DFT results

LDA predicts that IrCd2 in Fm-3m, no. 225 (remark: without LO-TO splitting) has a highest-frequency Γ mode without LO–TO splitting of 158 cm-1.
r²SCAN predicts that Sn2Ge7Si3 in P3m1 (+3% shear strain between [1-100] and [11-20]) (remark: without LO-TO splitting) has a highest-frequency Γ mode without LO–TO splitting of 450 cm-1.
r²SCAN gives PdPt3Ag in C2/c, no. 15 (remark: without LO-TO splitting) a highest-frequency Γ mode without LO–TO splitting of 206 cm-1.
PBEsol predicts that Ba3BeN2O in P4/mmm (remark: without LO-TO splitting) has a highest-frequency Γ mode without LO–TO splitting of 1179 cm-1.
PET-MAD-S 1.6 (machine-learned potential) predicts that Cu6ZnGa in P-6m2, no. 187 (remark: without LO-TO splitting) has a highest-frequency Γ mode without LO–TO splitting of 241 cm-1.
PBEsol gives BaSrZnGe in Amm2, no. 38 (remark: without LO-TO splitting) a highest-frequency Γ mode without LO–TO splitting of 172 cm-1.
HSE06 gives Ca2YS3 in P-3m1 (-3% uniaxial strain along [0001]) (remark: without LO-TO splitting) a highest-frequency Γ mode without LO–TO splitting of 314 cm-1.
PBEsol gives FrRuF6 in R-3, no. 148 (remark: without LO-TO splitting) a highest-frequency Γ mode without LO–TO splitting of 636 cm-1.
r2SCAN+rVV10 predicts that SnBr2 in C2/m (remark: without LO-TO splitting) has a highest-frequency Γ mode without LO–TO splitting of 165 cm-1.
vdW-DF3-opt1 gives Rh3Sn in Pm-3m, no. 221 (remark: without LO-TO splitting) a highest-frequency Γ mode without LO–TO splitting of 217 cm-1.
Experiment gives Cu2O (cuprite, Pn-3m) a highest zone-centre phonon of 605 cm⁻¹ (single crystal, infrared reflectance with Kramers-Kronig transformation). optB88-vdW gives Cu2O in Fm-3m (remark: without LO-TO splitting) a highest-frequency Γ mode without LO–TO splitting of 83 cm-1.
PET-OMat-S (machine-learned potential) predicts that ZnAl4Sb4S in R3m, no. 160 ([0001]–[1-100] shear strain: +1.12%) (remark: without LO-TO splitting) has a highest-frequency Γ mode without LO–TO splitting of 421 cm-1.